Simulation summary

PbZn3TeSSe2 (space group Cm) | DFT-PBEsol | transverse wave speed c_T in a polycrystalline solid: 1.727 km/s | θ_D from elastic constants: 197.0 K
KLaZr2O6 (space group Imm2, no. 44) | evGW0@r²SCAN | theoretical minimum vertical band gap: 5.891 eV
Ca2MnN2 (space group C2/m) | DFT-PBEsol (remark: not the ground state) | atomic volume: 14.8 Å^3/atom
Nb2AlC (space group R3m, no. 160) | SevenNet-0 (machine-learned potential) | softest optical mode frequency at q = 0 (negative if unstable): 133.7 cm⁻¹
magnesium selenide (space group P42/mnm, no. 136), sheared by +1.12% between the [001] and [110] axes | DFT-r2SCAN | ⟨d_NN⟩: 2.550 Å | shortest Mg–X distance (X in the first shell): 2.549 Å | largest Mg–ligand distance in the first coordination shell: 2.590 Å
YNbSn (space group P4/nmm, no. 129) | LAK (remark: doubtful: it includes the strain energy of another functional's geometry) | heat of formation: -0.45 eV/atom
CaRhGa3 (space group I4mm, no. 107) | DFT (LDA) | atomic volume: 18.3 Å^3/atom
Zn6SSe2Te3 (space group P3m1, no. 156) | DFT-PBEsol | theoretical electronic band gap: 0.42 eV
BaRh2GaAs (space group I4mm, no. 107) | DFT-HSE06 (remark: without LO-TO splitting) | maximum zone-center phonon frequency (no LO-TO splitting): 267 cm⁻¹
ordered Hf2.5Zr0.5Rh2Cu (space group I4/mmm, no. 139) | OFR2 | atomic volume: 16.8 Å^3/atom
AuCd (space group P4/mmm, no. 123) | DFT-PBEsol | atomic volume: 18.3 Å^3/atom; vs experiment: AuCd (Pm-3m): volume = 18.30 Å³/atom (diffraction)
CsBaAs (space group P4/nmm, no. 129) | r²SCAN0 | theoretical minimum vertical band gap: 2.157 eV
chalcopyrite NaPN2 | GAM | softest optical mode frequency at q = 0 (negative if unstable): 140.9 cm⁻¹ | ε_∞ (isotropic average): 3.913 | directionally averaged long-wavelength refractive index: 1.978 | birefringence (n_e − n_o): -0.011
TbFe2B2 (space group I4/mmm) | PBEsol+DMFT (remark: 4f levels left out) | theoretical electronic band gap: 0.00 eV
ordered AlP0.5As0.25Sb0.25 (space group Pmm2, no. 25) | DFT-r2SCAN | hole eff. mass (directional harmonic avg.): 0.368 m0
Lu2Sc2InN5 (space group R3m) | vdW-DF2 | atomic volume: 13.3 Å^3/atom
Fr2WOCl5 (space group I4mm, no. 107), (001) biaxial strain, ε_∥ = +3%, ε_⊥ = 0 | DFT-PBEsol | softest optical mode frequency at q = 0 (negative if unstable): 14.62 cm⁻¹
rock-salt lead selenide, (110) in-plane biaxial strain of -1% | DFT-HSE06 | theoretical electronic band gap: 0.57 eV; vs experiment: unstrained PbSe (cubic, Fm-3m): band gap = 0.28 eV
Fe2Zn2Ge (space group P-3m1, no. 164) | DFT-r2SCAN | softest optical mode frequency at q = 0 (negative if unstable): 42.36 cm⁻¹
D019 WCo3 (space group P63/mmc), -2% uniaxial strain along [0001] | DFT-HSE06 (remark: doubtful) | energy difference ΔE with respect to the unstrained lattice: 7.185 meV atom⁻¹ | uniaxial tensile stress (negative in compression): -9.699 GPa
Hf2NiSi2 (space group Immm, no. 71) | DFT-r2SCAN | density of states within about 0.2 eV of the Fermi energy: 0.574 states/eV per atom
GaAl3P3Sb (space group Cm), at 1 GPa | PET-OMat-S (machine-learned potential) | atomic volume: 22.7 Å^3/atom
MgZn2O3 (space group I4/mmm, no. 139) | v2-sregTM | theoretical minimum vertical band gap: 2.946 eV; vs experiment: MgZn2O3 (alloy, P63mc): band gap = 3.99 eV (film, optical transmission)
Ba2AgSb (space group R3m, no. 160) | DFT-r2SCAN | density ρ: 4.699 g cm⁻³ | ⟨d_NN⟩: 3.468 Å | lattice parameter along the a axis: 4.999 Å | lattice constant c: 24.71 Å | average distance from the Sb site to its 6 nearest neighbors: 3.422 Å